{"formula": "C12H4P2Se2", "sg": "P-1, no. 2", "case": "at 2 gigapascals", "xc": "HSE06+D3", "lattice constant a [Å]": 3.791, "lattice constant b [Å]": 8.229, "lattice constant c [Å]": 16.95, "density [g/cm³]": 2.337, "mean distance to the nearest neighbour [Å]": 1.325, "shortest distance from C to its first shell of neighbours [Å]": 1.077}
{"formula": "Ba2IrPtSe6", "sg": "Fm-3m, no. 225", "case": "at 4 gigapascals", "xc": "DFT (r2SCAN)", "lattice constant a [Å]": 9.932, "density [g/cm³]": 7.699, "mean distance to the nearest neighbour [Å]": 2.684, "shortest distance from Pt to its first shell of neighbours [Å]": 2.491, "longest distance from Pt to its first shell of neighbours [Å]": 2.491, "change in volume [%]": -4.819}
{"formula": "B2PAs", "sg": "P3m1", "case": "+1.2% biaxial strain in the (0001) plane", "xc": "DFT (PBEsol)", "lattice constant a [Å]": 3.311, "lattice constant c [Å]": 5.417, "density [g/cm³]": 4.117, "mean distance to the nearest neighbour [Å]": 1.999, "shortest distance from B to its first shell of neighbours [Å]": 1.969, "longest distance from B to its first shell of neighbours [Å]": 2.092}
{"formula": "HfIn2Rh4Si", "sg": "P4/mmm, no. 123", "case": "-2% (001) biaxial strain", "xc": "DFT (r2SCAN)", "lattice constant a [Å]": 4.192, "lattice constant c [Å]": 7.014, "density [g/cm³]": 11.42, "mean distance to the nearest neighbour [Å]": 2.690, "shortest distance from Hf to its first shell of neighbours [Å]": 2.823, "longest distance from Hf to its first shell of neighbours [Å]": 2.964}
{"formula": "CuInMg2Se4", "sg": "P1, no. 1", "case": "Cm-type order, 54% pairs of dissimilar atoms", "xc": "DFT (r2SCAN)", "lattice constant a [Å]": 4.173, "lattice constant b [Å]": 7.167, "lattice constant c [Å]": 7.932, "density [g/cm³]": 4.430, "mean distance to the nearest neighbour [Å]": 2.494}
{"formula": "Ga4In2PSb5", "sg": "P3m1, no. 156", "xc": "DFT (r2SCAN)", "lattice constant a [Å]": 4.347, "lattice constant c [Å]": 21.62, "density [g/cm³]": 5.391, "mean distance to the nearest neighbour [Å]": 2.643}
{"formula": "dimorphite (tetraarsenic trisulfide)", "case": "-0.5% (001) biaxial strain", "measured": "As4S3 (Pnma): a = 9.12, b = 7.99, c = 10.1 Å (diffraction, on the paper's own axes); unstrained As4S3 (dimorphite (II), Pnma): density = 3.58 g/cm³ (natural mineral)", "xc": "HSE06+D3", "lattice constant a [Å]": 9.306, "lattice constant b [Å]": 8.115, "lattice constant c [Å]": 10.66, "density [g/cm³]": 3.266, "mean distance to the nearest neighbour [Å]": 2.213, "shortest distance from S to its first shell of neighbours [Å]": 2.209}
{"formula": "MnCoB2", "sg": "Pmc21", "case": "at 6 GPa", "xc": "DFT (r2SCAN)", "lattice constant a [Å]": 2.962, "lattice constant b [Å]": 3.948, "lattice constant c [Å]": 5.366, "density [g/cm³]": 7.170, "mean distance to the nearest neighbour [Å]": 1.947}